Computed values

* KLaCr2O6 (P4/mmm): DFT (PBE) lattice constant a 3.885 Å, lattice constant c 7.557 Å, density 5.504 g/cm³, mean distance to the nearest neighbour 2.060 Å, shortest distance from O to its first shell of neighbours 1.824 Å, longest distance from O to its first shell of neighbours 1.954 Å
* Rb3V2F9 (P63/mmc): PBE+U energy of formation -3.19 eV per atom
* Bi2CdS4 (#122), at 4 GPa: DFT (PBE) lattice constant a 9.216 Å, lattice constant c 8.113 Å, density 6.348 g/cm³, mean distance to the nearest neighbour 2.640 Å, shortest distance from Cd to its first shell of neighbours 2.611 Å, longest distance from Cd to its first shell of neighbours 2.611 Å
* WMoC (#156), -3% uniaxial strain along [1-100]: DFT (PBEsol) mean transverse strain 0.795 %
* CdCl2 (#166), +2% biaxial strain in the (0001) plane: r2SCAN+D3(BJ) calculated smallest direct gap 4.012 eV [expt.: unstrained CdCl2 (R-3m): band gap = 6.4 eV (single crystal, near-normal-incidence reflectance)]
* WHfSe4 (#31): DFT-LDA energy of formation -0.76 eV per atom
* Ag3NbS4 (#215): MACE-MPA-0 (machine-learned potential) longitudinal speed of sound in a polycrystal 3.070 km/s, transverse speed of sound in a polycrystal 1.674 km/s, elastic Debye temperature 180.9 K
* MgZnO2 (P3m1), +1.6% biaxial strain in the (0001) plane: PBE+D3(BJ) calculated band gap 1.54 eV [expt.: Mg0.5Zn0.5O (alloy): band gap = 4.5 eV (film, metastable solid solution)]
* SiO2 (#33), +3% uniaxial strain along [001]: DFT (PBE) volume 16.0 Å³ per atom [expt.: unstrained SiO2 (P3221): volume = 12.56 Å³/atom (diffraction)]
* NbPtNi (#44): PET-OMat-S (machine-learned potential) volume 14.7 Å³ per atom
* AlB5N4P2 (#8), at 4 GPa: GFN1-xTB (tight binding) volume 11.2 Å³ per atom
* bcc In, started as bcc: DFT (PBE) lattice constant a 3.795 Å, density 6.978 g/cm³, mean distance to the nearest neighbour 3.286 Å, shortest distance from In to another atom 3.286 Å [expt.: In (distorted cubic close-packed, I4/mmm): density = 7.29 g/cm³ (298 K)]
* 2H-TaS2 (#194), at 3 GPa: PBE+SOC density of states within about 0.2 eV of the Fermi level 0.726 states/eV per atom
* MnFeCo6 (#123), -0.8% uniaxial strain along [110]: DFT-LDA density of states within about 0.2 eV of the Fermi level 1.547 states/eV per atom, spin polarisation near the Fermi level 26.21 %, largest spin moment on one atom 1.949 μB, energy relative to the unstrained cell 0.920 meV/atom, uniaxial stress, positive in tension -3.836 GPa
* LaLuO3 (#167): DFT (PBEsol) density 8.274 g/cm³, mean distance to the nearest neighbour 2.213 Å, lattice constant a 5.940 Å, lattice constant c 14.26 Å, mean distance from the La site to its 3 nearest neighbours 2.308 Å
* W3MoS8 (Imm2), +1.6% biaxial strain in the (010) plane: PBE+D3(BJ) lattice constant a 3.203 Å, lattice constant b 24.10 Å, lattice constant c 5.548 Å, density 7.010 g/cm³, mean distance to the nearest neighbour 2.415 Å, shortest distance from S to its first shell of neighbours 2.409 Å
* mullite-type Bi2Al4O9, -2% biaxial strain in the (001) plane: DFT (PBE) hole mass (harmonic mean over directions) 2.060 m_e, energy relative to the unstrained cell 7.194 meV/atom, mean in-plane stress, positive in tension -4.784 GPa
* GeSnSeTe (#160): DFT (PBE) (remark: doubtful) hole mass (harmonic mean over directions) 0.166 m_e
* SrFe2ZrO6 (#155): PW91 density of states within about 0.2 eV of the Fermi level 0.433 states/eV per atom, spin polarisation near the Fermi level -75.14 %, largest spin moment on one atom 2.575 μB
* ordered PbS0.5Se0.5, two-dimensional (2D) nanosheet: DFT (PBEsol) mean distance to the nearest neighbour 2.722 Å, height between the outermost atoms 2.773 Å, lattice constant a 4.249 Å, lattice constant b 4.256 Å, mean distance from the Pb site to its first shell of neighbours 2.918 Å
* MgZnGe2O4 (Cm): DFT (PBEsol) mean electron mass 0.64 electron masses
* wurtzite AlN (P63mc), -1.2% uniaxial strain along [0001]: DFT (PBE) mean electronic relative permittivity 4.509, long-wavelength refractive index (mean over directions) 2.123, birefringence (extraordinary less ordinary index) 0.049 [expt.: unstrained AlN (P63mc): electronic permittivity = 4.6; unstrained AlN (wurtzite, P63mc): refractive index = 2.15 (300 K, infrared)]
* TiF (#186), at 10 GPa: DFT (PBE) density of states within about 0.2 eV of the Fermi level 0.509 states/eV per atom, spin polarisation near the Fermi level -19.82 %, largest spin moment on one atom 0.460 μB
* ScI3O9 (#173): WC (remark: doubtful: it includes the strain energy of another functional's geometry) energy of formation -0.89 eV per atom